Simulation summary

| crystal | space group | system | method | remark | result | observed |
|---|---|---|---|---|---|---|
| rhombohedral TiRuO₃ (titanium ruthenium oxide) | R3c, #161 | -3% biaxial strain in the (0001) plane | MACE-MPA-0 (machine-learned potential) | - | volume 10 Å³ per atom | - |
| monoclinic Ca₃V₂O₈ (calcium vanadium oxide) | C2/m, #12 | - | PBE+U | - | lattice constant a 10.21 Å; lattice constant b 5.604 Å; lattice constant c 6.788 Å; β of the conventional cell 113.6 ° | - |
| monoclinic Mo1 O4 Se1 | P2/m, #10 | - | PBEsol | - | magnetic moment 0.0 μB per atom | - |
| HfZr2NbO8 | P2/m | - | MACE-MPA-0 (machine-learned potential) | - | formation energy -3.3 eV per atom | - |
| rhombohedral ordered In₀.₅Ga₀.₅Se₀.₅Te₀.₅ | R3m, #160 | - | r2SCAN+D3(BJ) | - | formation energy -0.5 eV per atom | - |
| cubic As1 Fe1 Si1 | F4̄3m, #216 | - | PBEsol | - | bulk modulus 156 GPa | - |
| monoclinic LaLuF₆ (lanthanum lutetium fluoride) | P2/m, #10 | - | PET-MAD-S 1.6 (machine-learned potential) | - | shear modulus (Hill average) 27.86 GPa; Young's modulus (Hill average) 74.27 GPa; Poisson's ratio (Hill average) 0.333; longitudinal speed of sound in a polycrystal 4.436 km/s; transverse speed of sound in a polycrystal 2.220 km/s; elastic Debye temperature 296.0 K | - |
| orthorhombic PdFe₃ intermetallic | Cmmm, #65 | - | MACE-MPA-0 (machine-learned potential) | - | volume 13 Å³ per atom | PdFe3 (Pm-3m): volume 13.91 Å³/atom (diffraction) |
| trigonal ordered GaTe₀.₂₅Se₀.₅S₀.₂₅ | P3m1, #156 | -3% biaxial strain in the (0001) plane | PBE+D3(BJ) | without LO-TO splitting | highest zone-center phonon 338 cm⁻¹ | - |
| hexagonal MgMn₆Sn₆ intermetallic | P6/mmm, #191 | +2% biaxial strain in the (0001) plane | MACE-MPA-0 (machine-learned potential) | - | energy relative to the unstrained cell 6.567 meV/atom; mean in-plane stress, positive in tension 2.711 GPa | - |
| orthorhombic Pd₂Ni₃ intermetallic | Immm, #71 | no spin | WC | doubtful | density of states within about 0.4 eV of the Fermi level 1.914 states/eV per atom | - |
| orthorhombic ordered Ta₁.₅Nb₀.₅Se₈I | F222, #22 | -1% uniaxial strain along [001] | PBEsol | - | volume 26 Å³ per atom | - |